Simulation summary

According to rVV10, Zr5Sb4 in P63/mcm, no. 193 has a density of states N(E) averaged over approximately EF ± 0.4 eV of 0.607 states/eV per atom.

According to DFT (LDA), Fe6CoPt2Rh in P4mm, no. 99 has a magnetic moment of 1.83 μ_B/atom.

At the mTASK level, Lu2Pt2O7 in Fd-3m (-3.6% biaxial strain in the (111) plane) shows a median of the optical transition energies of 6.470 eV.

According to DFT (r2SCAN), BeMg3TeS3 in Amm2 has a threshold energy for strong absorption (10 per micrometer) of 4.271 eV, a R(589 nm) of 15.14 %, a real part of the complex refractive index at 589 nm of 2.274, an imaginary part of the refractive index at 589 nm of 0.000, a real part of the complex refractive index at 193 nm of 2.713 and an imaginary part of the refractive index at 193 nm of 1.692.

According to HSE06+D3(BJ), C11H17NO3 in P1, no. 1 (under 4 GPa pressure) (remark: doubtful: the cell isn't fully relaxed) has a theoretical energy band gap of 5.75 eV.

According to DFT (PBEsol), SnPdTe3Se in P3m1, no. 156 (biaxially strained by +1.5% in the (0001) plane, cell otherwise fixed) has a density of states N(E) averaged over approximately EF ± 0.2 eV of 0.457 states/eV per atom, a strain energy per atom of 5.033 meV per atom and an average of the two in-plane principal stresses (tension taken as positive) of 2.043 GPa.

According to hybrid DFT (HSE06), Cu3AsSe4 in P-43m, no. 215 (uniaxial strain ∥ [001]: -1%) has a density of states N(E) averaged over approximately EF ± 0.2 eV of 0.164 states/eV per atom.

According to LAK, V2WCr2 in R-3m has a density of states N(E) averaged over approximately EF ± 0.2 eV of 0.565 states/eV per atom.

According to DFT (PBEsol), K5AgO2Te in P4/mmm, no. 123 has a theoretical energy band gap of 1.58 eV.

According to DFT (PBEsol), LiBa2AgAs2 in P-6m2, no. 187 (remark: doubtful) has an average electron effective mass of 0.05 m₀.

According to LAK, Mg4Sb2N in I4/mmm has a density of states N(E) averaged over approximately EF ± 0.2 eV of 0.383 states/eV per atom.

According to DFT (r2SCAN), Cs2NbI6 in Fm-3m, no. 225 ((110) plane strained biaxially by +1.2%) (remark: doubtful: a missing or small moment may come from starting with too little spin, or none) has a density of states N(E) averaged over approximately EF ± 0.2 eV of 1.186 states/eV per atom.

According to DFT (r2SCAN), Y3Ni2Ag3 in P-62m, no. 189 has a lattice constant a of 7.184 Å, a lattice constant c of 3.635 Å, a mass density of 7.233 g/cm³ and a mean nearest-neighbour (NN) spacing of 2.825 Å.

At the WC level, In2Se (indium(I) selenide) in Fmm2, no. 42 (under 6 GPa pressure) shows a density of states N(E) averaged over approximately EF ± 0.2 eV of 0.294 states/eV per atom and a Fermi velocity averaged over the Fermi surface of 10.87 10⁵ m/s.

According to DFT (r2SCAN), GeSSe in I212121, no. 24 has a mass density of 3.887 g/cm³, a mean nearest-neighbour (NN) spacing of 2.279 Å, a lattice constant a of 5.707 Å, a unit cell dimension b of 5.915 Å, a lattice constant c of 9.296 Å and an average Ge-site bond length (4 nearest neighbors) of 2.300 Å. Experimentally, GeSSe (α) has a density of 4 g/cm³.

At the DFT (r2SCAN) level, NbPt2Al5 in I4/mmm shows an enthalpy of formation of -0.69 eV/atom.

At the HSE06+D3 level, HgI (mercurous iodide) in I4/mmm, no. 139 ((001) plane strained biaxially by -2%) shows a theoretical Eg (direct) of 2.669 eV, a strain energy per atom of 1.514 meV per atom and an average of the two in-plane principal stresses (tension taken as positive) of -0.448 GPa.

At the r²SCAN+rVV10 level, V3Rh2 in C2/c shows a density of states N(E) averaged over approximately EF ± 0.4 eV of 1.072 states/eV per atom.

According to HSEsol, C4Cl6Ge2O4Ru in P21/c, no. 14 (under 1 GPa pressure) has a theoretical Eg (direct) of 4.378 eV.

According to DFT (PBEsol), FePt2Ni in P4/mmm (+4.5% shear strain between [110] and [001]) has a magnetic moment of 1.17 μ_B/atom.

According to MS-B86bl, Ba2Ag4InPb3 in P-4m2, no. 115 has an enthalpy of formation of -0.33 eV/atom.

According to hybrid DFT (HSE06), Na4K2I5Cl in C2/m, no. 12 (shear strain of +3.6% between the [010] and [001] directions) (remark: doubtful: the differences between the cells may be largely numerical noise or rounding) has a theoretical Eg (direct) of 4.509 eV.

At the HISS+SOC level, ordered TiV2Mo0.5W0.5Ge2 in Cm, no. 8 (in the unit cell of Ti2V4MoWSi4) shows a theoretical energy band gap of 0.00 eV.

According to hybrid DFT (HSE06), Y3Al in Pm-3m, no. 221 has a theoretical energy band gap of 0.00 eV.

At the PET-OMat-S+D3(BJ) (machine-learned potential) level, COS (carbonyl sulfide) in R3m, no. 160 (under 1 GPa pressure) (remark: without LO-TO splitting) shows a maximum zone-center phonon frequency (no LO-TO splitting) of 2029 cm-1. In experiments on COS (R3m), the highest zone-centre phonon is 2004 cm⁻¹ (film, 65 K, infrared transmission at normal incidence).

According to rev-vdW-DF2, WSe2 (tungsten diselenide) in R-3m, no. 166 has a density of states N(E) averaged over approximately EF ± 0.2 eV of 0.347 states/eV per atom.

At the DFT (PBEsol) level, VCo4Ga3 in I4/mmm, no. 139 shows a magnetic moment of 0.28 μ_B/atom.

At the MS0 level, Pb3CdS4 in I4/mmm, no. 139 (remark: doubtful: it includes the strain energy of another functional's geometry) shows a total-energy difference E − E(ordered P4/mmm) of 6.271 meV per atom.

At the AM05 level, HgAl4P4Te in R3m, no. 160 (remark: doubtful: it includes the strain energy of another functional's geometry) shows an enthalpy of formation of -0.37 eV/atom.

According to DFT (PBEsol), W3TiC2Ge2 in P3m1, no. 156 (remark: without LO-TO splitting) has a maximum zone-center phonon frequency (no LO-TO splitting) of 683 cm-1.

At the hybrid DFT (HSE06) level, ZnHg2SSe2 in P3m1, no. 156 (under 3 GPa pressure) shows a theoretical energy band gap of 0.00 eV.

According to rVV10, C3H5As3O8 in Cmc21, no. 36 has a V/N of 11.5 Å^3/atom.